Calculated properties

Compound; Space group; Method; Volume [Å³/atom]; lab value
Ti2Mn3Al; C2/m; DFT-r2SCAN; 14.6; -
CdGaAsO; P2; r2SCAN+rVV10; 18.9; -
dimanganese arsenide; P4/nmm; r2SCAN+rVV10; 15.1; volume 14.86 Å³/atom (diffraction)
Ni₅B₃; P4/ncc; DFT-r2SCAN; 9.2; -
TiNb₂O₆; P4₂/mnm; r2SCAN+U; 11.3; -
Lu4Co4Tl3Ga; Pmm2; DFT-PBEsol; 18.9; -
Cs₂CoBr₄; Pnma; r2SCAN+rVV10; 36.5; -
NaSc₃Sb₂O₈; P3̄m1; r2SCAN+rVV10; 16.6; -
TiCo₃B₂; P6/mmm; DFT-r2SCAN; 9.6; -
Ra₂ThO₄; Pbam; DFT-HSE06; 20.4; -
manganese molybdate; P4̄2₁m; r2SCAN+U; 10.8; MnMoO4 (C2/m): volume 14.23 Å³/atom (diffraction)
EuTiCr3As5; P4/nmm; DFT-r2SCAN; 18.7; -
ScMo2Co3Ge3; Imm2; r2SCAN+rVV10; 14.8; -
Cu₂PtZrO₅; C2; DFT-r2SCAN; 13.7; -
NiAl₂O₅; P1̄; r2SCAN+U; 9.4; -
ZnHfO₃; Pc; DFT-r2SCAN; 11.5; -
MnFe₁₁B₆; Fmm2; DFT-r2SCAN; 9.2; -
CsK₆NaGe₆Si₂; Pa3̄; HSEsol; 32.2; -
Sr3BiO5; P21/c; DFT-r2SCAN; 16.8; -
NbTeF₂; Immm; r2SCAN+rVV10; 20.3; -
LiPaUO₆; P321; DFT-r2SCAN; 13.2; -
TiTa2AgZnSn2Ge; Pmm2; DFT-r2SCAN; 18.1; -
FeRh₂Al₃; P3̄m1; DFT-r2SCAN; 12.7; -
SrZr₂VN₅; P6₃/mmc; DFT-r2SCAN; 12.7; -